Computed values

DFT-LDA predicts that substitutional Mg on the Ga site (Mg_Ga) in ordered In0.75Ga0.25N in Pm (1 in 4) has a substitution energy of 0.66 eV.
PBE+D3 predicts that O substituting for S in orthorhombic SiS2 in Ibam (1 in 24) (remark: doubtful: it includes the strain energy of another functional's geometry) has a substitution energy of -2.08 eV.
PBE+D3 predicts that CuSnO2 in P4mm has a volume of 16.0 Å³/atom.
GGA-PBEsol predicts that a (11-20)-oriented HCdOCl surface in P63mc (5.5 Å film) has a calculated energy gap of 2.88 eV.
r²SCAN predicts that a (11-20)-oriented Nb4C2PS surface in P-6m2 (8.3 Å film) (remark: doubtful: it includes the strain energy of another functional's geometry) has an E_surf of 2.29 J/m².
PET-MAD-S 1.6 (machine-learned potential) gives WC-type ZrS in P-6m2 an elastic tensor component C44 of 130.2 GPa.
HSE06@PBE gives a (001)-oriented zinc metasilicate surface in C2/m (11.0 Å film) a calculated energy gap of 4.80 eV.
PET-MAD-S 1.6 (machine-learned potential) gives RhGe in Pnma a volume of 15.3 Å³/atom. Experiment gives RhGe (Pnma) a volume of 15.01 Å³/atom (diffraction).